[DFT-PBEsol] AgGa2LaZn (space group #22): volume per atom = 19.7 Å³ per atom
[PBE0-1/3] Cd4Zn2STe5 (space group P3m1): volume per atom = 31.2 Å³ per atom
[r²SCAN+SOC] Ba4PSi (space group #123): volume per atom = 40.1 Å³ per atom
[DFT-HSE06] ordered Hf0.5Zr0.5Ge (space group #166): volume per atom = 20.1 Å³ per atom
[DFT-PBEsol] Th4SiGe3Se4 (space group C2/m): volume per atom = 23.2 Å³ per atom
[DFT-PBEsol] AlPSi (space group #160): volume per atom = 20.4 Å³ per atom
[PET-OMAD-S (machine-learned potential)] InZn (space group #227): volume per atom = 20.6 Å³ per atom
[DFT-PBEsol] nitratine (NaNO3) (space group R-3c): volume per atom = 12.5 Å³ per atom; vs experimental value: volume = 12.50 Å³/atom (diffraction)
[r²SCAN-L] AuHf4Ir (space group #123), ε_[001] = +1%, uniaxial: volume per atom = 19.7 Å³ per atom
[EAM (force field)] Pd3Pt2 (space group #139), +1% (110) biaxial strain: volume per atom = 14.8 Å³ per atom
[TM] CuSn (space group P6/mmm): volume per atom = 18.5 Å³ per atom; vs experimental value: CuSn (P63/mmc): volume = 19.33 Å³/atom (diffraction)
[DFT-PBEsol] tantalum phosphide (TaP) (space group #109), +0.8% (001) biaxial strain: volume per atom = 15.6 Å³ per atom